DFT results

cubic Ag2WO4 / HSE06+D3 (remark: D3 may have made this false) / lattice constant a 9.304 Å; vs experiment: a = 9.35 Å (powder)